- cubic Mn2SiO4 in #227: AM05 (remark: not the ground state) largest local magnetic moment (spin contribution) 4.434 Bohr magnetons [measured: Mn2SiO4 (tephroite, Pnma): ordered moment 2.56 μB (single crystal, for Mn, 20 K, M1 site, antiferromagnetic component, in applied magnetic field, polarized neutron diffraction)]
- cubic Cr4MgCoO8 in #216: LDA+U (remark: not the ground state) largest local magnetic moment (spin contribution) 2.935 Bohr magnetons
- rhombohedral Bi2MnTe4 in #166, +4.5% strain along [11-20], no Poisson relaxation: DFT-LDA (remark: not the ground state) largest local magnetic moment (spin contribution) 4.629 Bohr magnetons [measured: unstrained Bi2MnTe4 (R-3m): ordered moment 4.04 μB (for Mn, 10 K, neutron powder diffraction)]
- trigonal Mn3HgS2Te2 in #156: GGA-PBEsol largest local magnetic moment (spin contribution) 4.313 Bohr magnetons
- tetragonal CuBa2TeO6 in #139, biaxial ε_∥ = +3%, (110) plane: GGA-PBEsol largest local magnetic moment (spin contribution) 0.504 Bohr magnetons, E(ε) − E(0) 9.066 meV/atom, average in-plane normal stress (+ tensile, − compressive) 3.811 GPa
- trigonal Fe5MnSe6 in #164: HSEsol largest local magnetic moment (spin contribution) 4.095 Bohr magnetons
- TiMo2ReS8 in P3m1: PBE+D3(BJ) largest local magnetic moment (spin contribution) 0.474 Bohr magnetons
- orthorhombic PbMnSrO4 in #19: PBE+U largest local magnetic moment (spin contribution) 3.020 Bohr magnetons
- MnSbO3 in C2/c, spins ferromagnetic: r²SCAN largest local magnetic moment (spin contribution) 3.983 Bohr magnetons
- monoclinic VCuAsO6 in #9: HSE largest local magnetic moment (spin contribution) 0.819 Bohr magnetons
- rokühnite (H4FeO2Cl2): r²SCAN largest local magnetic moment (spin contribution) 3.637 Bohr magnetons
- Ag5CrSi2O8 in C2: r²SCAN largest local magnetic moment (spin contribution) 2.900 Bohr magnetons